First-principles data

Calculations on an isolated sheet of Bi2I2STe with r²SCAN+D4 (remark: doubtful) yield a conduction band minimum below the vacuum level of 4.65 eV.

Calculations on Sb-site Bi (Bi(Sb)) in hexagonal ordered MnAs0.5Sb0.5 (P-6m2, no. 187) (16.7% Bi doping) with r²SCAN yield a N(E) within ~0.4 eV of EF of 0.457 states/eV per atom, a spin polarization near EF of -0.12 %, a net spin magnetisation per cell of 38.88 μ_B and a largest local spin magnetic moment μ_spin of 3.415 μ_B.

With HSE06, we obtain for tetragonal Cs2Se4TlV (I-42m, no. 121) a theoretical VBM–CBM gap of 2.58 eV.

Calculations on a neutral Mo-on-V antisite (next to 4 Mo, 4 Pd and 6 V) in V3Mo2Pd (P4/mmm) (24-atom cell, from the pure elements) with MACE-MPA-0 (machine-learned potential) yield a formation enthalpy of 0.44 eV.

With PET-MAD-S 1.6 (machine-learned potential), we obtain for a (11-20)-oriented surface of hexagonal InSbSn (P6_3mc, no. 186) (d_slab = 6.4 Å) a surface energy σ of 0.33 J/m2.

Calculations on Au substituting for Ni (11-fold site) in Ni5Si2 (P2/m) (1 in 20) with optB86b-vdW yield a N(E) within ~0.4 eV of EF of 0.557 states/eV per atom.

As measured, Cs2Cu3SnF12 (monoclinic low-temperature phase, P21/c) has an ordered moment of 0.52 μB (for Cu, 10 K, neutron powder diffraction). Calculations on Cs2Cu3SnF12 (R-3m) with PBEsol (remark: not the ground state) yield a largest local spin magnetic moment μ_spin of 0.731 μ_B.

With optB86b-vdW, we obtain for orthorhombic Ge2Hf3Si4TiV2 (Pmm2, no. 25) (remark: doubtful: it includes the strain energy of another functional's geometry) a formation enthalpy of -0.36 eV/atom.

With r²SCAN, we obtain for Al-site Si (Si(Al)) in monoclinic AgAl4 (C2/m, no. 12) (on 1 of 24 sublattice sites) a cell length a of 8.953 Å, a unit-cell edge length b of 4.043 Å, a c-axis lattice parameter of 6.346 Å, a mean distance between the dopant and its 12 nearest neighbours of 2.846 Å and a volume change per atom of -0.350 %.

With HSE06, we obtain for a neutral Zr-on-Sn antisite (Zr(Sn)) in a sheet of S6SnTiZr (supercell of 36 atoms) a conduction band minimum below the vacuum level of 5.54 eV.

Calculations on Sn-site As (As(Sn)) in a sheet of NiS3SnTi (on 1 of 6 sublattice sites) with r²SCAN+rVV10 yield a substitution energy of -0.09 eV.

With rVV10, we obtain for Ag substituting for Mo in α-MoO3 (Pnma) (25% Ag) a net spin magnetisation per cell of 2.936 μ_B and a largest local spin magnetic moment μ_spin of 0.941 μ_B.

With WC, we obtain for Pt-site Ga (Ga(Pt)) in tetragonal Cl4Cs2Pt (P4/mmm, no. 123) (on 1 of 4 sublattice sites) a net spin magnetisation per cell of 1 μ_B and a largest local spin magnetic moment μ_spin of 0.272 μ_B.

Calculations on Ti6SiC2N2 (C2/m) with r²SCAN yield a ρ of 4.651 g/cm^3, an average nearest-neighbor distance of 2.115 Å, a cell length a of 5.364 Å, a unit-cell edge length b of 9.672 Å, a c-axis lattice parameter of 5.383 Å and a β (conventional cell) of 110.1 degrees.

With HSE06+D3(BJ), we obtain for a neutral O-site vacancy (V(O)) in orthorhombic BaH4O4P2 (Ccce, no. 68) (supercell of 44 atoms) a theoretical largest eigenvalue gap in the neighborhood of the Fermi level of 4.806 eV and a theoretical HOMO-LUMO gap of 4.806 eV.

With r²SCAN+rVV10+SOC, we obtain for rhombohedral CrS8Sb3 (R-3m, no. 166) a net magnetic moment μ of 0.16 μB per atom.

Calculations on Te-site Cl (Cl(Te)) in tetragonal Ga2S2Te (I4_1md, no. 109) (on 1 of 6 sublattice sites) with LDA (remark: doubtful: it includes the strain energy of another functional's geometry) yield a substitution energy of 0.08 eV.

With rev-vdW-DF2, we obtain for As substituting for Se (site 2 of 3) in Pt5Se6Te4 (P-1) (1 in 12) (remark: doubtful: it includes the strain energy of another functional's geometry) a substitution energy of 0.13 eV.

With r²SCAN+D4, we obtain for the (010) surface of In2Ga3AsSb4 (Imm2) (8.8 Å film) an E_vac − E_VBM of 4.69 eV.

With HSE06, we obtain for a (11-20)-oriented surface of trigonal BaO6PtRu (P312, no. 149) (d_slab = 10.5 Å) an E_vac − E_VBM of 6.14 eV.

Calculations on Ta-site Nb (Nb(Ta)) in hexagonal C5Ta2W3 (P-6m2, no. 187) (25% Nb doping) with r²SCAN yield a N(E) within ~0.4 eV of EF of 0.403 states/eV per atom.

With PBEsol, we obtain for a (11-20)-oriented surface of rhombohedral Co5CuNi (R3m, no. 160) (d_slab = 3.7 Å) a net magnetic moment μ of 1.39 μB per atom.

With HSE06, we obtain for a (110)-oriented surface of tetragonal IrPt8 (I4/mmm, no. 139) (d_slab = 17.6 Å) (remark: doubtful: it includes the strain energy of another functional's geometry) a surface energy σ of 1.93 J/m2.

Calculations on a (110)-oriented surface of cubic PdTiZn2 (F-43m, no. 216) (d_slab = 6.5 Å) with r²SCAN+SOC yield a vacuum work function of 4.32 eV.